DFT results

We ran HSE06@PBE on WMoS₂Se₂ [Pm] and found that its theoretical direct band gap is 1.916 eV. In the lab, WMoS2Se2 (alloy, P63/mmc) shows an optical gap of 1.74 eV (nanostructure, UV-Vis absorbance).
When a (110)-oriented surface of zircon-type ZrSiO₄ (9.3 Å slab) is calculated with HSE06@PBE, the theoretical direct band gap is 6.481 eV.
When a (100)-oriented surface of hafnia [Pca2₁] (10.5 Å slab) is calculated with PBE, the theoretical direct band gap is 4.156 eV. Experimentally, bulk HfO2 (monoclinic, P21/c) has a smallest direct gap of 5.61 eV (powder, 300 K, diffuse reflectance).
We ran HSE06@PBE on a (010)-oriented surface of ordered In₀.₅Ga₀.₅N [Pmc2₁] (11.8 Å slab) and found that its theoretical direct band gap is 1.278 eV. In the lab, In0.5Ga0.5N (alloy, wurtzite, P63mc) shows a band gap of 1.75 eV (film, 295 K, optical absorption).
We ran PBE0@PBE on KO4Cl [Pnma] and found that its theoretical direct band gap is 8.432 eV. Experimentally, it has a band gap of 6.0 eV (approximate value).
We ran TPSS on a (11-20)-oriented surface of BeCdSSe [R3m] (7.7 Å slab) and found that its theoretical direct band gap is 2.529 eV.
When a (11-20)-oriented surface of ordered Cd₀.₅Zn₀.₅Te [R3m] (9.0 Å slab) is calculated with PW91, the theoretical direct band gap is 1.622 eV.
We ran PBE on a (110)-oriented surface of aluminum arsenide (18.2 Å slab) and found that its theoretical direct band gap is 1.554 eV. When bulk AlAs (zincblende, F-43m) is measured, the smallest direct gap is 3.14 eV (300 K, transmission).
We ran HSE06@PBE on Sb₂STe₂ [C2/m] and found that its theoretical direct band gap is 0.412 eV.
We ran HSE06@PBE on In₄N₃Cl₃ [Cm] and found that its theoretical direct band gap is 0.571 eV.
When a (010)-oriented surface of BaNCSCl [P2₁/m] (6.9 Å slab) is calculated with HSE06@PBE, the theoretical direct band gap is 5.104 eV.
We ran LDA on a (0001)-oriented surface of α-quartz-type beryllium fluoride (5.2 Å slab) and found that its theoretical direct band gap is 7.234 eV.
When a 2D sheet of AsSbSe₂Te [R3m] (2-layer-thick film) is calculated with HSE06@PBE, the theoretical direct band gap is 0.791 eV.
When a (001)-oriented surface of silver carbonate [P2₁/m] (5.0 Å slab) is calculated with PBE, the theoretical direct band gap is 1.829 eV.
When Ga₃P₂As [P3m1] is calculated with LDA, the theoretical direct band gap is 1.120 eV.
We ran HSEsol on the (11-20) surface of GaAlN2 [R3m] (7.8 Å film) and found that its theoretical direct band gap is 3.146 eV.
We ran LDA on a 2D sheet of GeBiSbTe₄ [R3m] (1L) and found that its theoretical direct band gap is 0.611 eV. As measured, bulk GeBiSbTe4 (trigonal, R-3m) has a band gap of 0.2 eV.
We ran r2SCAN on the (100) surface of LaBC [I4mm] (9.9 Å film) and found that its theoretical direct band gap is 1.061 eV.
When the (110) surface of orthorhombic tridymite (SiO2) [C2221] (4.4 Å film) is calculated with r²SCAN+rVV10, the theoretical direct band gap is 6.159 eV. Experimentally, bulk SiO2 (P42/mnm) has an optical gap of 8.75 eV (single crystal, 290 K, optical absorption threshold).
When a 2D sheet of Hf₂ZrS₆ [C2/m] (2-layer-thick film) is calculated with GLLB-SC, the theoretical direct band gap is 2.307 eV.
We ran r²SCAN+rVV10 on a 2D sheet of 3R-molybdenum diselenide [R3m] (1L) and found that its theoretical direct band gap is 1.666 eV. Experiment gives bulk MoSe2 (P63/mmc) a smallest direct gap of 1.54 eV (spectroscopic ellipsometry).
When In₂AlN₃ [Cmc2₁] is calculated with HSE06@PBE, the theoretical direct band gap is 2.001 eV.
We ran BLYP on a film with its surfaces parallel to the (10-10) planes of cadmium selenide (~11 Å thick, outermost Se replaced by Te) and found that its theoretical direct band gap is 0.738 eV.
When a (11-20)-oriented surface of BiGaO₃ [R3c] (8.3 Å slab) is calculated with PBEsol, the theoretical direct band gap is 2.304 eV.